{"compound": "NaPdO₆Br", "space_group": "P312", "method": "PBEsol", "elastic constant C33 [GPa]": 49.34, "elastic constant C44 [GPa]": 17.15, "Poisson's ratio (Hill average)": 0.274, "longitudinal speed of sound in a polycrystal [km/s]": 4.923, "transverse speed of sound in a polycrystal [km/s]": 2.747, "elastic Debye temperature [K]": 393.1}
{"compound": "RuAuZn₂", "space_group": "Fm3̄m", "system": "on the lattice of RuCuZn2", "method": "HSE06", "calculated band gap [eV]": 0.0}
{"compound": "trigonal Se", "space_group": "P3121", "system": "-2.25% biaxial strain in the (10-10) plane", "method": "rVV10", "remark": "without LO-TO splitting", "highest zone-center phonon frequency [cm⁻¹]": 201, "experiment": "unstrained Se (P3221): highest zone-centre phonon 237 cm⁻¹ (Raman-active A1 mode)"}
{"compound": "BaCd₃Se₄", "space_group": "P6₃/mmc", "method": "PBEsol", "lowest optical phonon at the zone centre (negative if imaginary) [cm⁻¹]": -32.39}
{"compound": "Y2CoRu3P4", "space_group": "C222", "system": "-1% biaxial strain in the (001) plane", "method": "PET-OMat-S (machine-learned potential)", "lowest optical phonon at the zone centre (negative if imaginary) [cm⁻¹]": 106.1}
{"compound": "tetragonal Mn₃Ga", "method": "LDA", "calculated band gap [eV]": 0.0, "experiment": "band gap 0 eV (tetragonal DO22, a metal, no gap)"}
{"compound": "B₃NP₂", "space_group": "Imm2", "system": "+3% uniaxial strain along [010], other dimensions held", "method": "PET-MAD-S 1.6 (machine-learned potential)", "energy relative to the unstrained cell [meV/atom]": 12.97, "uniaxial stress, positive in tension [GPa]": 14.07}
{"compound": "Sr₂Zn₂BiSbF₂", "space_group": "P4mm", "method": "PET-MAD-S 1.6 (machine-learned potential)", "formation energy [eV per atom]": -1.9}
{"compound": "TaNbC", "space_group": "P31m", "method": "PBEsol", "remark": "without LO-TO splitting", "highest zone-center phonon frequency [cm⁻¹]": 683}
{"compound": "CoNiB₂", "space_group": "Amm2", "system": "at 4 GPa", "method": "HSE12s", "density of states within about 0.2 eV of the Fermi level [states/eV per atom]": 0.299, "mean Fermi velocity [10⁵ m/s]": 5.583}
{"compound": "Zr3Pt4As4", "space_group": "I-42m", "method": "PET-OMAD-S (machine-learned potential)", "bulk modulus [GPa]": 112}
{"compound": "KAlSe2", "space_group": "I-42d", "method": "DSH", "calculated band gap [eV]": 4.6}
{"compound": "TaVWRu", "space_group": "P4mm", "method": "optB88-vdW", "density of states within about 0.2 eV of the Fermi level [states/eV per atom]": 0.531, "mean Fermi velocity [10⁵ m/s]": 3.141}
{"compound": "BaMgB2O5", "space_group": "C2", "system": "+1% biaxial strain in the (100) plane", "method": "PBEsol", "lowest optical phonon at the zone centre (negative if imaginary) [cm⁻¹]": 99.48}
{"compound": "ZrAuAl", "space_group": "F4̄3m", "method": "PET-MAD-S 1.6 (machine-learned potential)", "volume [Å³ per atom]": 21}
{"compound": "Sc₄AlGaN₂", "space_group": "P6̄m2", "system": "on the lattice of Sc4InGaN2", "method": "PBEsol", "resistivity at 300 K [μΩ cm]": 39}
{"compound": "CsRbLi₄BiSb", "space_group": "Pmm2", "system": "at 4 GPa", "method": "PET-OMat-S (machine-learned potential)", "remark": "without LO-TO splitting", "highest zone-center phonon frequency [cm⁻¹]": 432}
{"compound": "Sc₄Mo₂AsTe", "space_group": "Cmmm", "method": "HSE06", "calculated band gap [eV]": 0.0}
{"compound": "β-MoSi₂", "method": "r2SCAN", "lattice constant a [Å]": 4.584, "lattice constant c [Å]": 6.577, "density [g/cm³]": 6.332, "mean distance to the nearest neighbour [Å]": 2.555, "mean distance from Si to its 10 nearest neighbours [Å]": 2.611, "experiment": "a = 4.605 Å (CrSi2 type (C40), high-temperature), density 6.32 g/cm³ (β, CrSi2 type)"}
{"compound": "Hf2Ru", "space_group": "P4/mmm", "method": "PBEsol", "density of states within about 0.4 eV of the Fermi level [states/eV per atom]": 0.729}
{"compound": "CsRhSe2", "space_group": "R3m", "method": "TASK", "mean electron effective mass [electron masses]": 0.51}
{"compound": "HfZrTi₂Ni₄Ge₄", "space_group": "Pm", "system": "+2.25% shear strain between [010] and [001]", "method": "N12-SX", "remark": "doubtful: the k-points may have missed a band edge, or a crossing of bands", "calculated band gap [eV]": 0.7}
{"compound": "SnO2", "space_group": "Pbca", "system": "+0.5% biaxial strain in the (001) plane", "method": "SevenNet-l3i5 (machine-learned potential)", "remark": "without LO-TO splitting", "highest zone-center phonon frequency [cm⁻¹]": 647, "experiment": "unstrained SnO2 (rutile, P42/mnm): highest zone-centre phonon 777 cm⁻¹ (single crystal, B2g mode)"}
{"compound": "Mo6CuAg", "space_group": "Pm-3", "method": "r2SCAN+D3(BJ)-ATM", "volume [Å³ per atom]": 15}